Computed values

Formula	Symmetry	Method	Remark	Result	measured
Sr$_{3}$CaHfO$_{6}$	R$\bar{3}$c, #167	DFT-r2SCAN	-	G 57 GPa; Young's modulus E 145 GPa	-
(111) NiCuZn$_{2}$ surface	P4/mmm, #123	DFT-r2SCAN	-	molecular H$_{2}$ adsorption energy (DFT, r2SCAN) -0.19 eV	-
(01$\bar{1}$2) TiBe$_{3}$ surface	R$\bar{3}$m, #166	r2SCAN+rVV10	-	surface formation energy 2.71 J/m^2	-
Ca$_{3}$WO$_{6}$	R3, #146	r2SCAN+U	-	optical dielectric constant 3.84; frequency of the lowest-lying optic mode at the zone centre 157 cm⁻¹; wavenumber of the highest vibrational mode at the Brillouin zone center with TO–LO splitting 808 cm⁻¹	-
CaTm$_{2}$Ru$_{2}$	I4/mmm, #139	DFT-r2SCAN	-	volume per atom 21.6 Å^3/atom	-
ScSbO$_{2}$	R$\bar{3}$m, #166	DFT-r2SCAN	-	bulk modulus B$_{0}$ 134 GPa	-
Li$_{2}$SrGeS$_{4}$	I$\bar{4}$2m, #121	G0W0 with spin-orbit coupling	-	computed band-gap energy 4.09 eV	band gap = 3.75 eV (powder, optical absorption edge)
Zn$_{2}$Ga$_{7}$As$_{9}$	Imm2, #44	DFT-r2SCAN	-	density 5.28 g/cm³; decomposition energy ΔE$_{d}$ (compound minus competing phases) 45 meV/atom; atomization energy per atom 3.06 eV per atom; D(E$_{F}$) 0.29 per eV per atom	-
TeSe3O	P1	DFT-HSE06	-	computed band-gap energy 1.87 eV	-
(30$\bar{3}$1) CaCu5-type ThCo$_{5}$ surface	-	DFT-r2SCAN	-	surface formation energy 1.84 J/m^2	-
Tb$_{2}$Ge$_{2}$O$_{7}$	P1, #1	DFT-HSE06	4f levels left out	computed minimum direct energy gap 5.70 eV; computed E$_{g}$ (with SOC) 5.61 eV	-
(10$\bar{1}$) Hf$_{2}$TaC$_{3}$ surface	C2/m, #12	DFT-r2SCAN	-	surface formation energy 1.75 J/m^2	-
KMo$_{2}$SbSe	P$\bar{6}$m2, #187	r2SCAN+rVV10	-	ΔE$_{f}$ -0.46 eV per atom	-
ThPtGe	F$\bar{4}$3m, #216	DFT-HSE06	-	computed band-gap energy 0.87 eV	-
Hf$_{2}$V$_{2}$O$_{9}$	Cmce, #64	derived from HSE06, and from the study of self-trapping (r2SCAN, with the carrier's self-interaction removed), with any spin-orbit correction	-	computed band gap (including any spin-orbit correction) minus the self-trapped electron level depth 2.49 eV	-
Ti5Al7	C2/m	DFT-r2SCAN	-	magnetic moment 0.00 μB/atom	-